formula & space group & system & method & remark & highest phonon wavenumber at q = 0 (without LO–TO splitting) [cm⁻¹] & lab value \\
\hline
Mo$_2$S$_3$Te & Pm, no. 6 & - & HSE06+D3(BJ) & without LO-TO splitting & 468 & - \\
InGaAl4N3P3 & Cm & -3% uniaxial strain along [100] & PBEsol & without LO-TO splitting & 703 & - \\
Sn$_3$Si$_2$C$_3$ & Fmm2, no. 42 & - & HSE06 & without LO-TO splitting & 943 & - \\
α′-CoFe & - & under biaxial strain of -1.2% in the (110) plane & PBEsol & without LO-TO splitting & 269 & - \\
MgHgTe$_2$ & Pmn2$_1$, no. 31 & P = 4 GPa & r2SCAN & doubtful: two programs disagree under PBEsol; without LO-TO splitting & 293 & - \\
SrSbPO$_6$ & P312, no. 149 & - & optPBE-vdW & without LO-TO splitting & 723 & - \\
AgYSSe & R3m, no. 160 & same cell size and shape as NaYSSe & HSE06 & without LO-TO splitting & 240 & - \\
Mg2CaBN3 & P63/mmc & -1.5% biaxial strain in the (0001) plane, other dimensions held & MACE-MPA-0 (machine-learned potential) & without LO-TO splitting & 1787 & - \\
Li2CdGeSe2Te2 & C2 & - & SevenNet-l3i5 (machine-learned potential) & without LO-TO splitting & 341 & - \\
Ba$_5$Sb$_2$OTe & P4/mmm, no. 123 & - & MACE-MPA-0 (machine-learned potential) & without LO-TO splitting & 187 & - \\
SrSnSSe & Pmm2 & - & PBEsol & without LO-TO splitting & 215 & - \\
Mg$_2$Hg$_2$ZnS$_5$ & R3m, no. 160 & - & HSE06 & without LO-TO splitting & 395 & - \\
InGa$_3$Sb$_2$As$_2$ & P3m1, no. 156 & - & PBEsol & without LO-TO splitting & 246 & - \\
K$_2$TiTaO$_6$ & Fm$\bar{3}$m, no. 225 & - & HSE06 & without LO-TO splitting & 867 & - \\
NaAg4Br5 & I4/mmm & -0.8% biaxial strain in the (001) plane & GFN1-xTB (tight binding) & without LO-TO splitting & 164 & - \\
LiScSTe & P3m1, no. 156 & same cell size and shape as LiLuSTe & MACE-MPA-0 (machine-learned potential) & without LO-TO splitting & 345 & - \\
SrCaLa$_2$Rh & P4/mmm, no. 123 & - & HSE06 & without LO-TO splitting & 184 & - \\
CuGePS & R3m, no. 160 & +3.38% [1$\bar{1}$00]/[11$\bar{2}$0] shear strain & PBEsol & without LO-TO splitting & 395 & - \\
Cd$_4$Mg$_2$Se$_3$STe$_2$ & C2, no. 5 & - & r2SCAN & without LO-TO splitting & 309 & - \\
V$_3$B$_4$ & Immm, no. 71 & uniaxial strain ε = +1% along [100] & r2SCAN & without LO-TO splitting & 907 & - \\
ScBiO$_3$ & Cc, no. 9 & +3% biaxial (001) strain at constant perpendicular cell length & PET-OMAD-S (machine-learned potential) & without LO-TO splitting & 611 & - \\
RaAuSeF & P4/nmm, no. 129 & same cell size and shape as RaAuSF & PET-MAD-S 1.6 (machine-learned potential) & without LO-TO splitting & 249 & - \\
CoGe & Pnma & -2% biaxial strain in the (010) plane & PET-OMAD-S (machine-learned potential) & without LO-TO splitting & 307 & - \\
ZnSiN$_2$ & R3m, no. 160 & - & PBEsol & without LO-TO splitting & 1000 & - \\
Mg$_2$HgO$_3$ & P4/nmm, no. 129 & - & PBEsol & without LO-TO splitting & 624 & - \\
rocksalt GaN & Fm$\bar{3}$m, no. 225 & under biaxial strain of -1% in the (111) plane & GFN1-xTB (tight binding) & without LO-TO splitting & 119 & unstrained GaN (F-43m): highest zone-centre phonon = 552 cm⁻¹ \\
Ta4ZrNbW2Co4 & Amm2 & - & PET-OMAD-S (machine-learned potential) & without LO-TO splitting & 298 & - \\
GaAl$_3$BAs$_5$ & R3m, no. 160 & - & GFN1-xTB (tight binding) & without LO-TO splitting & 593 & - \\
CuAgCoBr$_4$ & I$\bar{4}$, no. 82 & - & r2SCAN & without LO-TO splitting & 233 & - \\
Ga4P2AsSb & P3m1 & on the lattice of Al4P2AsSb & r2SCAN & without LO-TO splitting & 358 & - \\
Cd2MnI5Cl & Cm & +3% uniaxial strain along [100], other dimensions held & rVV10 & without LO-TO splitting & 186 & - \\
Sc$_4$La$_3$BiO$_{12}$ & P1, no. 1 & under biaxial strain of +2% in the (001) plane & PBEsol & without LO-TO splitting & 662 & - \\